Nb3Ta2Mo2 [R-3m], on the lattice of Nb3Ru2Mo2
functional: PET-OMAD-S (machine-learned potential)
elastic stiffness coefficient c44: 74.79 GPa
νH: 0.382
polycrystalline P-wave velocity: 5.145 km s⁻¹
vt (polycrystal): 2.245 km s⁻¹
Debye temperature from elastic constants: 302.1 K

As₂CaLaPd₂ [P-3m1, No. 164], at the lattice parameters of BaLaPd₂As₂
functional: HSE06
calculated energy band gap: 0.00 eV

PtS₄Sn [P2/m, No. 10]
functional: HSE06
remark: doubtful: it includes the strain energy of another functional's geometry
E_f: -0.45 eV per atom

CuMg₄O₅ [Immm, No. 71]
functional: MGGAC
net magnetic moment μ: 0.10 μ_B/atom

Ge3C [Imm2]
functional: r²SCAN+rVV10
calculated energy band gap: 0.00 eV

Cl₂NiOPt [C2/c, No. 15]
functional: TM
remark: doubtful: it includes the strain energy of another functional's geometry
E_f: -0.47 eV per atom

FeSn₄ [P4/mcc, No. 124], biaxial ε∥ = +1%, (001) plane
functional: PBEsol
lattice constant a: 6.174 Å
lattice constant c: 5.831 Å
theoretical density: 7.930 g cm⁻³
mean nearest-neighbour distance: 2.673 Å
shortest center-to-vertex distance in the Sn coordination polyhedron: 2.673 Å
longest Sn–X distance (X = first-shell neighbor): 2.673 Å

As₃Ga₂In₃P₂ [Imm2, No. 44]
functional: PET-OMat-S (machine-learned potential)
K0: 56 GPa

perovskite cadmium titanate [Pnma, No. 62], uniaxial [001] strain of -1.6%
functional: HSE06
calculated lowest direct bandgap: 3.715 eV
50th-percentile optical transition energy: 6.978 eV
expt.: unstrained CdTiO3 (Pnma): band gap = 2.8 eV (powder, diffuse reflectance)

CrFe₂MoTi₄ [P4/mmm, No. 123]
functional: r2SCAN
remark: doubtful: the cells may be in different spin or electronic states, so their differences needn't come from the stated change
K0: 188 GPa

Fe₈GeSiY₂ [Immm, No. 71]
functional: PBEsol
net magnetic moment μ: 1.18 μ_B/atom

NaAgBaFeV2O8 [P3m1], +1% biaxial strain in the (0001) plane
functional: PET-OMAD-S (machine-learned potential)
total energy per atom referenced to zero strain: 1.536 meV/atom
mean in-plane stress σ∥ (positive = tensile): 1.924 GPa

AuCu₂Hg [I-4m2, No. 119]
functional: r²SCAN+SOC
volume: 15.3 Å3/atom

Ga5Al3Se5S3 [P3m1], at 3 GPa
functional: r²SCAN+D3(BJ)
lattice constant a: 3.628 Å
lattice constant c: 30.54 Å
theoretical density: 4.392 g cm⁻³
mean nearest-neighbour distance: 2.376 Å
shortest center-to-vertex distance in the Al coordination polyhedron: 2.312 Å
longest Al–X distance (X = first-shell neighbor): 2.542 Å

NbO₄Sr₂ [I4/mmm, No. 139]
functional: r2SCAN
E_f: -3.04 eV per atom

hcp ruthenium [P6₃/mmc, No. 194], biaxial ε∥ = -1.6%, (0001) plane
functional: GFN1-xTB (tight binding)
total energy per atom referenced to zero strain: 11.44 meV/atom
mean in-plane stress σ∥ (positive = tensile): -8.679 GPa

B2 barium sulfide, at a pressure of 6 GPa
functional: LDA
remark: doubtful
harmonic average of the effective mass of holes over crystal directions: 0.388 mₑ

ScSeTe [P-1, No. 2]
functional: mTASK
harmonic average of the effective mass of holes over crystal directions: 0.229 mₑ

MgZn4Se4Te [Imm2], -2.4% biaxial strain in the (001) plane
functional: r2SCAN
calculated energy band gap: 1.68 eV

CdPb₂Pd₃Y₃ [Amm2, No. 38]
functional: PET-OMat-S (machine-learned potential)
volume: 22.7 Å3/atom

CoFe₆Mn [P4/mmm, No. 123], uniaxial [001] strain of +1.5%
functional: PBEsol
average transverse strain: -0.545 %

ZrRu7 [Fm-3m]
functional: GFN1-xTB (tight binding)
polycrystalline P-wave velocity: 5.268 km s⁻¹
vt (polycrystal): 3.007 km s⁻¹
Debye temperature from elastic constants: 395.9 K

Fe₄NiPt [P6/mmm, No. 191]
functional: EAM (force field)
volume: 11.4 Å3/atom

NiSi₃Zr [Cmmm, No. 65]
functional: PET-OMat-S (machine-learned potential)
E_f: -0.62 eV per atom

Ca2SF2 [P-3m1]
functional: r2SCAN
K0: 73 GPa

O₃PbZn₂ [Immm, No. 71], at a pressure of 2.5 GPa
functional: HSE06
calculated lowest direct bandgap: 2.889 eV
harmonic average of the effective mass of holes over crystal directions: 0.700 mₑ

AlBaFSi [P4/nmm, No. 129]
functional: HSE06
remark: doubtful: it includes the strain energy of another functional's geometry
E_f: -1.74 eV per atom

FePd5Sb [P4/mmm]
functional: MACE-MPA-0 (machine-learned potential)
K0: 136 GPa

BiLi [P4/mmm, No. 123]
functional: LDA
calculated energy band gap: 0.00 eV
expt.: band gap = 0 eV (α, L1_0, a metal, no gap)

F₃Rn [P2₁/c, No. 14]
functional: rVV10
electron band mass: 1.32 mₑ

Al₂Li₃PdZr₂ [P3m1, No. 156]
functional: MACE-MPA-0 (machine-learned potential)
E_f: -0.14 eV per atom

CdHg₃Se₈Zn₄ [P3m1, No. 156], at the lattice parameters of CdHg₃Zn₄S₈
functional: Stillinger-Weber (force field)
arithmetic mean of the Voigt and Reuss shear moduli: 25.89 GPa
Hill-averaged Young's modulus: 70.93 GPa
elastic stiffness coefficient c11: 109.3 GPa
elastic stiffness coefficient c12: 67.24 GPa
elastic stiffness coefficient c13: 81.83 GPa
elastic stiffness coefficient c33: 165.9 GPa